DFT results

Compound	Space group	System	experiment	Functional	Result
NbMoGe2	P-6m2	at p = 5 GPa	-	DFT (PBEsol)	lattice parameter a 3.823 Å; unit-cell edge length c 5.258 Å; volumetric mass density 8.337 g/cm^3; average nearest-neighbor distance 2.548 Å; average distance from the Mo site to its 6 nearest neighbors 2.543 Å
O3-sodium cobalt oxide	-	uniaxially strained by +0.5% along [1-100]	unstrained NaCoO2 (O3-type layered, R-3m): a = 2.886, c = 15.587 Å (300 K, hexagonal setting, synchrotron powder XRD)	DFT (PBEsol)	lattice parameter a 2.900 Å; unit-cell edge length c 15.36 Å; volumetric mass density 5.087 g/cm^3; average nearest-neighbor distance 2.023 Å; minimum distance from Co to its nearest neighbors 1.925 Å; longest Co bond length in the first coordination shell 1.930 Å
SnZn4SiO8	P3m1	-	-	HSE06 hybrid DFT	lattice parameter a 6.092 Å; unit-cell edge length c 5.067 Å; volumetric mass density 5.468 g/cm^3; average nearest-neighbor distance 1.864 Å
AlGa3BSb5	R3m	biaxial ε∥ = +1%, (0001) plane	-	r2SCAN meta-GGA	lattice parameter a 4.267 Å; unit-cell edge length c 51.88 Å; volumetric mass density 5.212 g/cm^3; average nearest-neighbor distance 2.557 Å; minimum distance from Ga to its nearest neighbors 2.630 Å; longest Ga bond length in the first coordination shell 2.647 Å